First-principles data

* AcCsTe2 [R-3m]: HISS+SOC calculated Eg 2.4 eV
* Cu2MgPdSc4 [R-3m]: optPBE-vdW calculated Eg 0.0 eV
* BaFeP [P4/nmm], (100) surface, 9.5 Å film: TM calculated Eg 0.0 eV
* Bi4MgSr2Zn(100) surface [I-4m2], 4.5 Å film: PBEsol calculated Eg 0.2 eV
* Ni2Pt2Si3Ti [P2]: SOGGA calculated Eg 0.0 eV
* FH2K2Rb(110) surface [I4/mmm], 11.2 Å film: HSE06 calculated Eg 3.7 eV
* GeSn(10-10) surface [P63mc], 15.0 Å film, hydrogen-capped: r²SCAN calculated Eg 0.4 eV
* Ge2La2Sc, (100) slab, about 8 Å thick (on the ordered crystal's own axes), with Lu for the outermost La: HSE06 calculated Eg 0.0 eV
* AuPd8Sn2(001) surface [Immm], 6.0 Å film: HSE06 calculated Eg 0.0 eV
* NbCuSn [Pnma], (010) surface, 7.8 Å film: HSEsol+SOC calculated Eg 0.0 eV
* Al5HfRh6(010) surface [Cmmm], 18.9 Å film: r²SCAN calculated Eg 0.0 eV
* LiSbS [P21/m], (100) surface, 8.8 Å film: HSE06 calculated Eg 1.1 eV
* BaMg2Au [R3m], (11-20) surface, 9.6 Å film: HSE06 calculated Eg 0.0 eV
* NaTl2CrCl6 [P-3m1]: HSE12s calculated Eg 4.2 eV
* BaCuMnSe3(110) surface [Cmcm], 3.8 Å film: r²SCAN calculated Eg 0.2 eV
* CaHgBr2 [R-3m], (11-20) surface, 8.3 Å film: HSE06 calculated Eg 3.4 eV
* T-NbO4Y(101) surface, 4.7 Å film: HSE12s calculated Eg 5.5 eV [lab value: bulk NbO4Y (C2/c): band gap = 4.4 eV (transmittance)]
* AsN2PV4 [P-6m2]: HSEsol calculated Eg 0.0 eV
* LaYAgCu [F-43m], (110) surface, 10.2 Å film: HSE06 calculated Eg 0.0 eV
* Mn4Si2Y(100) surface [Cmmm], 9.6 Å film: PBEsol calculated Eg 0.0 eV
* Cu2KNaTe2 [P-3m1]: LDA calculated Eg 0.6 eV
* Sr4SbBr5 [C2/m], (010) surface, 9.2 Å film: r²SCAN calculated Eg 1.4 eV
* YScInAl [F-43m]: r²SCAN calculated Eg 0.0 eV
* Mg2Zn4In3GaO12 [Pm]: HSE06@PBE calculated Eg 2.4 eV
* AsBiHg(11-20) surface [P3m1], 8.2 Å film: HISS+SOC calculated Eg 0.9 eV
* Bi3InPd4 [Imm2]: r²SCAN calculated Eg 0.0 eV
* CsHO7S2(010) surface [P-1], 7.6 Å film: HSE06 calculated Eg 7.2 eV
* BeCd3Te4 [P-43m]: DD-r2SCANH calculated Eg 2.2 eV
* InMg3Pd2(110) surface [P4/mmm], 6.6 Å film: r2SCAN+SOC calculated Eg 0.0 eV
* Ag2AuIn [I-4m2]: HISS calculated Eg 0.0 eV
* AlFe2Zn(100) surface [I-4m2], 3.6 Å film: PBEsol+DMFT calculated Eg 0.0 eV
* AgAuCs2F6 [I4/mmm]: HSE06 (remark: doubtful: two programs disagree under PBEsol) calculated Eg 2.0 eV